Compound  Symmetry  Case  Theory  Remark  Highest Γ-point phonon frequency [cm⁻¹]  lab value
cubic cesium cadmium chloride  -  -  PBEsol  without LO-TO splitting  234  -
YAuPb  F-43m  -  PET-OMAD-S (machine-learned potential)  without LO-TO splitting  149  -
TaTiMo  #156  -  PET-OMat-S (machine-learned potential)  without LO-TO splitting  206  -
cubic potassium magnesium chloride  -  -  SCAN  without LO-TO splitting  285  -
wurtzite zinc oxide  #186  (0001) in-plane biaxial strain of -1.6%  PBEsol  without LO-TO splitting  554  ZnO (P63mc): highest zone-centre phonon = 552 cm⁻¹ (the silent B1 mode, at 10 K, by inelastic neutron scattering, on a single crystal)
ordered HgS0.5Se0.5  #156  -  PBEsol  without LO-TO splitting  243  -
cubic titanium hydride  -  P = 2 GPa  PBE  without LO-TO splitting  1304  -
sphalerite-type cadmium telluride  -  (001) in-plane biaxial strain of -1%  Stillinger-Weber (force field)  without LO-TO splitting  172  unstrained CdTe (F-43m): highest zone-centre phonon = 141 cm⁻¹ (Raman scattering)
Nowotny–Juza lithium zinc nitride  -  (111) in-plane biaxial strain of -1.5%  PBEsol  without LO-TO splitting  507  -
AuIn2  #225  -  r2SCAN  without LO-TO splitting  118  -
MoTaC2  #164  -  PBEsol  without LO-TO splitting  668  -
LiPbF3  #221  -  PET-MAD-S 1.6 (machine-learned potential)  without LO-TO splitting  463  -